Q: What does optB88-vdW give for RbBe2F5 [C2, monoclinic]?
A: The effective mass of electrons is 0.58 m_0.

Task: estimate the DFT (PBEsol) result for Hg8S3SeTe4 [P3m1, trigonal].
Answer: bulk elastic modulus 47 GPa

Q: What does rVV10 give for chalcostibite CuSbS2 (remark: without LO-TO splitting)?
A: The highest optical phonon frequency at Γ is 316 cm⁻¹.
As measured, CuSbS2 (orthorhombic chalcostibite, Pnma) has a highest zone-centre phonon of 332 cm⁻¹ (film, Raman spectroscopy).

Task: estimate the DFT (PBEsol) result for HfTiInN [P-3m1, trigonal].
Answer: DOS near E_F (about ±0.2 eV) 0.406 states/eV per atom, Hill shear modulus 98.91 GPa, Young's modulus (Voigt–Reuss–Hill average) 243.9 GPa, second-order elastic constant C11 288.6 GPa, second-order elastic constant C12 87.11 GPa and second-order elastic constant C13 87.28 GPa

Task: estimate the HLE17 result for MgCdO2 [R3m, rhombohedral].
Answer: effective mass of electrons 0.34 m_0

Q: What does SevenNet-l3i5 (machine-learned potential) give for Ag3AsSe4 [P-43m]?
A: The V/N is 27.1 Å3/atom.

Q: What does DFT (PBEsol) give for BaSrLi4 [Immm, orthorhombic]?
A: The DOS near E_F (about ±0.2 eV) is 0.738 states/eV per atom, the Hill shear modulus is 6.93 GPa, the Young's modulus (Voigt–Reuss–Hill average) is 17.48 GPa, the Poisson's ratio (Voigt–Reuss–Hill average) is 0.261, the speed of sound (longitudinal, polycrystalline) is 3.245 km/s and the aggregate shear-wave velocity V_S is 1.845 km/s.

Q: What does DFT (PBEsol) give for CdZnIn4O8 [R3m, rhombohedral]?
A: The Hill shear modulus is 43.91 GPa, the Young's modulus (Voigt–Reuss–Hill average) is 119.7 GPa, the second-order elastic constant C11 is 229.9 GPa, the second-order elastic constant C12 is 120.6 GPa and the second-order elastic constant C13 is 104.1 GPa.

Q: What does r2SCAN+rVV10 give for NbTa3 [P4/mmm, tetragonal]?
A: The DOS near E_F (about ±0.2 eV) is 1.313 states/eV per atom and the average v_F is 5.338 10⁵ m/s.

Task: estimate the r2SCAN+rVV10+SOC result for TiVS2Te2 [P-6m2, hexagonal].
Answer: DOS near E_F (about ±0.2 eV) 0.577 states/eV per atom, largest local magnetic moment (spin contribution) 1.247 μB and maximum absolute m_orb over all atomic sites 0.011 μB

Task: estimate the HSE06 hybrid DFT result for CsRbH2Se2 [Pm, monoclinic].
Answer: effective mass of electrons 0.36 m_0

Q: What does HSE06 hybrid DFT give for HfTaSi2C4 [P3m1, trigonal]?
A: The lowest q = 0 optical phonon frequency ν_opt (minus sign if imaginary) is 62.59 cm⁻¹.

Task: estimate the MACE-MPA-0 (machine-learned potential) result for CuAgCdGeS2Te2 [P1, triclinic].
Answer: ΔH_f -0.28 eV atom⁻¹

Q: What does DFT (PBEsol) give for Hf4GaPbAs6 [I-42m]?
A: The bulk elastic modulus is 114 GPa.

Q: What does HSE06 hybrid DFT give for Al3Si [Pm-3m, cubic] (on the lattice of Al3Ge) (remark: doubtful)?
A: The DOS near E_F (about ±0.2 eV) is 0.341 states/eV per atom and the average v_F is 12.56 10⁵ m/s.

Q: What does HSE06 hybrid DFT give for Ga3PAs2 [Cmc21, orthorhombic] (on the lattice of Al3PAs2)?
A: The calculated band gap is 1.67 eV.

Q: What does r2SCAN meta-GGA give for Co2PtNi [I4/mmm, tetragonal]?
A: The calculated band gap is 0.00 eV.

Q: What does PET-OMat-S (machine-learned potential) give for W2IrNi [Pmm2, orthorhombic] (+3% uniaxial strain along [100], other dimensions held)?
A: The strain energy E_s is 18.30 meV atom⁻¹ and the uniaxial stress (+ tensile, − compressive) is 12.92 GPa.

Q: What does HSE06 hybrid DFT give for CaCoRuGe2 [I-4m2, tetragonal] (remark: doubtful: it includes the strain energy of another functional's geometry)?
A: The ΔH_f is -0.41 eV atom⁻¹.

Task: estimate the PET-OMAD-S (machine-learned potential) result for Mg4SnC2Sb [P-6m2, hexagonal].
Answer: V/N 17.7 Å3/atom

Task: estimate the DFT (PBEsol) result for CaLaIn4 [Imm2, orthorhombic].
Answer: Debye temperature derived from elastic moduli 218.8 K

Q: What does HSE06 hybrid DFT give for AlB3N3As [Pm, monoclinic] (remark: doubtful: it includes the strain energy of another functional's geometry)?
A: The ΔH_f is -0.57 eV atom⁻¹.

Q: What does HISS give for Mn2Ru4Al3In3 [I4/mmm, tetragonal]?
A: The DOS near E_F (about ±0.4 eV) is 0.205 states/eV per atom, the spin polarization near the Fermi level is -6.77 % and the largest local magnetic moment (spin contribution) is 4.476 μB.

Q: What does rVV10 give for tetradymite (Bi2Te2S) (+3.6% shear strain between [11-20] and [0001]) (remark: doubtful: the gap is so narrow that the bands may be crossed or inverted)?
A: The calculated band gap is 0.13 eV.
When unstrained Bi2Te2S (R-3m) is measured, the band gap is 0.22 eV (polycrystal, from the Seebeck coefficient against temperature).